| crystal | symmetry | case | theory | remark | result | measured |
|---|---|---|---|---|---|---|
| cubic double perovskite NbAlSr₂O₆ | - | Te_{Al} center, 1-in-4 replacement | r²SCAN | - | computed maximum bandgap in the neighbourhood of the Fermi energy 2.242 eV; computed occupied-unoccupied gap 0.000 eV | - |
| Li₃ClI₂ | No. 44 | - | HSE06 | - | computed maximum bandgap in the neighbourhood of the Fermi energy 5.166 eV; computed occupied-unoccupied gap 5.166 eV | - |
| Pb₂OClI | No. 12 | S_{O} center, 1-in-6 replacement | HSE06 | - | computed maximum bandgap in the neighbourhood of the Fermi energy 2.490 eV; computed occupied-unoccupied gap 2.490 eV | - |
| Ba₃Zr₂PbO₉ (barium zirconium lead oxide) | No. 164 | Ta_{Zr} center, 1-in-6 replacement | DD-RSH-CAM | doubtful: the run may have ended in a false, metastable or unconverged electronic or spin state | computed maximum bandgap in the neighbourhood of the Fermi energy 4.123 eV | - |
| Zn8S5SeTe2 | P3m1 | neutral Zn vacancy (site 3 of 8), 48-atom cell | r²SCAN | - | computed maximum bandgap in the neighbourhood of the Fermi energy 1.016 eV; computed occupied-unoccupied gap 0.000 eV | - |
| MgB7 | C2/m | - | HISS | - | computed maximum bandgap in the neighbourhood of the Fermi energy 2.501 eV; computed occupied-unoccupied gap 2.501 eV | MgB7 (Imma): band gap 1.9 eV (single crystal, UV-vis spectroscopy) |
| HgIn₂S₄ (mercury indium sulfide) | No. 227 | S_{Hg}⁰ center, simulation box of 28 atoms | r²SCAN | doubtful | computed maximum bandgap in the neighbourhood of the Fermi energy 0.575 eV | undoped HgIn2S4 (Fd-3m): band gap 1.67 eV (10 K, optical transmission) |
| MgPb4S5 | Immm | - | rVV10 | - | computed maximum bandgap in the neighbourhood of the Fermi energy 0.450 eV; computed occupied-unoccupied gap 0.450 eV | - |
| AuGaSe₂ (gold gallium selenide) | No. 84 | - | HSE06 | - | computed maximum bandgap in the neighbourhood of the Fermi energy 3.091 eV; computed occupied-unoccupied gap 3.091 eV | - |
| TaTl₃S₃Se | No. 160 | Va_{Tl}⁰ center, simulation box of 32 atoms | HSE06 | - | computed maximum bandgap in the neighbourhood of the Fermi energy 2.941 eV; computed occupied-unoccupied gap 0.000 eV | - |
| CaCu₃Sn₄O₁₂ (calcium copper tin oxide) | No. 204 | Va_{O}⁰ center, simulation box of 40 atoms | HSE06 | - | computed maximum bandgap in the neighbourhood of the Fermi energy 0.841 eV; computed occupied-unoccupied gap 0.803 eV; total spin magnetic moment of the cell 6 Bohr magnetons; largest on-site spin moment 0.747 Bohr magnetons | - |
| WAlO₄ (tungsten aluminum oxide) | No. 12 | - | DSH | - | computed maximum bandgap in the neighbourhood of the Fermi energy 2.951 eV; computed occupied-unoccupied gap 2.951 eV | - |